PBEsol+U gives wurtzite ZnO (space group P63mc) (-1% biaxial strain in the (10-10) plane) a calculated E$_{g}$ of 1.96 eV. Experiment gives unstrained ZnO (P63mc) a band gap of 3.37 eV (powder, 10 K, photoluminescence).
DD-r2SCANH gives Cs₄TeSeS₄ (space group #8) a calculated E$_{g}$ of 2.95 eV.
vdW-DF-cx gives RbK₄CuO₂Se (space group P4/mmm) a calculated E$_{g}$ of 1.17 eV.
HISS predicts that fluorite-type LaH$_{2}$ (space group #225) (+2% equibiaxial strain in (110)) has a calculated E$_{g}$ of 0.00 eV. Experimentally, unstrained LaH2 (Fm-3m) has a band gap of 0 eV (metallic, no gap).
DSH gives Na$_{2}$InGaH$_{4}$ (space group #38) a calculated E$_{g}$ of 1.92 eV.
HSE06 gives GaAl$_{2}$P$_{3}$ (space group #119) (+2.4% strain along [001], no Poisson relaxation) a calculated E$_{g}$ of 2.25 eV.
LDA predicts that TlInS (space group #63) (-2.4% biaxial strain in (001), no Poisson relaxation) has a calculated E$_{g}$ of 0.00 eV.
LDA predicts that CsRb$_{2}$Au$_{3}$As$_{2}$ (space group #166) has a calculated E$_{g}$ of 0.77 eV.
HSE06 predicts that Cu3AgIn (space group Cm) (at 5 GPa) (remark: doubtful: it relaxed to a cell whose proportions differ from the given one's by over 8%) has a calculated E$_{g}$ of 0.00 eV.
r2SCAN-L predicts that BeZnSnSiAs$_{4}$ (space group #82) has a calculated E$_{g}$ of 0.89 eV.
HSE06 predicts that YRh$_{3}$P (space group #107) has a calculated E$_{g}$ of 0.00 eV.
WC predicts that ordered Li$_{3}$As$_{0.5}$P$_{0.5}$ (space group #187) has a calculated E$_{g}$ of 0.59 eV.